{"compound": "GaBP2", "space_group": "P-4m2", "system": "on the lattice of AlBP2", "method": "DFT-PBE", "remark": "doubtful", "direction-averaged optical dielectric constant": 10.90}
{"compound": "cadmium indium selenide", "space_group": "Fd-3m", "system": "in the unit cell of CdIn2S4", "method": "DFT-PBE", "remark": "doubtful", "direction-averaged optical dielectric constant": 8.882, "mean long-wavelength refractive index": 2.980}
{"compound": "ordered CsGeCl1.5Br1.5", "space_group": "Cm", "method": "DFT-PBEsol", "remark": "doubtful", "direction-averaged optical dielectric constant": 8.592, "mean long-wavelength refractive index": 2.931}
{"compound": "hexagonal lanthanum(III) oxide", "method": "DFT-PBEsol", "direction-averaged optical dielectric constant": 4.805, "mean long-wavelength refractive index": 2.192, "linear birefringence (e-ray index minus o-ray index)": -0.026, "experiment": "electronic permittivity 4 (refractive index squared), refractive index 2.03 (at 589 nm)"}
{"compound": "hexagonal gallium(III) phosphide", "method": "DFT-PBEsol", "remark": "doubtful", "direction-averaged optical dielectric constant": 10.39, "mean long-wavelength refractive index": 3.224, "experiment": "GaP (F-43m): electronic permittivity 9.11, refractive index 3.0379 (at 2000 nm, minimum deviation in a prism)"}
{"compound": "C", "space_group": "Fd-3m", "method": "PBE+D4", "direction-averaged optical dielectric constant": 5.832, "mean long-wavelength refractive index": 2.415, "linear birefringence (e-ray index minus o-ray index)": 0.000, "experiment": "electronic permittivity 5.7, refractive index 2.38 (diamond, 295 K, at 3 GHz); C (graphite, P63/mmc): size of the birefringence 0.5 (single crystal)"}
{"compound": "stannite CuZn2GaS4", "system": "[001] axis strained uniaxially by +1%", "method": "DFT-PBEsol", "remark": "doubtful", "direction-averaged optical dielectric constant": 7.279, "mean long-wavelength refractive index": 2.698}
{"compound": "ordered ScI1.5Br1.5", "space_group": "R3", "method": "r2SCAN+D3(BJ)", "direction-averaged optical dielectric constant": 4.507, "mean long-wavelength refractive index": 2.123, "linear birefringence (e-ray index minus o-ray index)": -0.221}